Simulation summary

Crystal & Symmetry & System & Theory & Volume [A^3/atom] & measured \\
\hline
MoRu3Al2 & P4/mmm & - & PBEsol & 13.6 & - \\
Al2Se2S & Cm & - & MACE-MPA-0+D3(BJ) (machine-learned potential) & 21.5 & - \\
SrTlO6I & P312 & - & r2SCAN+D3(BJ)-ATM & 15.2 & - \\
2H-SiC & P63mc & -4.5% uniaxial strain along [0001] & r2SCAN & 9.9 & unstrained SiC (P63mc): volume 10.34 Å³/atom (diffraction) \\
Mg5 O6 Zn1 & R32 & - & PET-OMat-S (machine-learned potential) & 11.5 & - \\
Cu1 Pd3 & Pm$\bar{3}$m & - & rev-vdW-DF2 & 14.4 & - \\
B2 NiAl & - & - & LAK & 12.0 & volume 11.96 Å³/atom (diffraction) \\
Fe2 Pb1 Ti1 & Fm$\bar{3}$m & - & PBEsol & 13.9 & - \\
In1 Ru3 V2 & P4/mmm & - & PBEsol & 14.2 & - \\
Ir1 Ni3 Ru5 & P31m & - & PET-OMat-S (machine-learned potential) & 13.1 & - \\
laitakarite (Bi4Se3) & R-3m & -3% uniaxial strain along [1-100] & HSE06+D3(BJ) & 28.5 & unstrained Bi4Se3 (R-3m): volume 30.08 Å³/atom (diffraction) \\
Ag1 K3 Se4 Zn2 & Cm & - & PBEsol & 26.7 & - \\
Cl1 O2 Rb1 & Cmcm & - & MS1 & 21.2 & - \\
B1 Ni1 & Cmcm & - & CHGNet 0.3.0 (machine-learned potential) & 8.0 & volume 8.02 Å³/atom (diffraction) \\
Ba1 I6 K2 Sn1 & R3 & - & PBEsol & 47.1 & - \\
ordered GaSb$_{0.5}$P$_{0.5}$ & P$\bar{4}$m2 & - & r2SCAN & 24.3 & - \\
Ra2 S2 Se1 Sr1 & C2/c & - & r2SCAN & 34.7 & - \\
Cu1 Se2 Y1 & Pnma & - & PET-OMat-S (machine-learned potential) & 23.6 & - \\
C1 N2 Ti3 & Cm & - & r2SCAN & 10.1 & - \\
Au2 Rh1 Sc1 & P4/mmm & - & PBEsol & 16.2 & - \\
Fe3 Ge3 Hf2 Ru3 Ti1 & Imm2 & - & HSE06 & 13.7 & - \\
ordered Si$_{0.5}$Sn$_{0.5}$ & Pmma & pressurized to 8 GPa & HSE06 & 24.3 & - \\
NaCl-type InP & - & - & PET-OMAD-S (machine-learned potential) & 20.4 & InP (F-43m): volume 25.41 Å³/atom (diffraction) \\
Au1 Cu1 Sc2 Te4 & I$\bar{4}$2m & - & r2SCAN+SOC & 31.6 & - \\
KNaSn2Bi2 & P4mm & - & AM05 & 37.0 & - \\
Ge3 S5 Se1 & Cm & +1% equibiaxial strain in (001) & SCAN+rVV10 & 20.7 & - \\
C15 NbCr$_2$ & Fd$\bar{3}$m & uniaxially strained by +1.6% along [001] & AM05 & 13.5 & unstrained NbCr2 (Fd-3m): volume 14.13 Å³/atom (diffraction) \\
Ge1 Ni1 Pt1 & P4/nmm & - & PBEsol & 13.4 & - \\
CaMg2Cu3 & P4/mmm & - & rMS-RPBEl & 18.2 & - \\
CdScS2 & R-3m & - & r2SCAN & 20.2 & - \\
ScInSe2 & R-3m & - & MACE-MPA-0 (machine-learned potential) & 25.9 & - \\
CrRh4CuGa2 & P4/mmm & at 10 GPa & HSE06 & 12.7 & - \\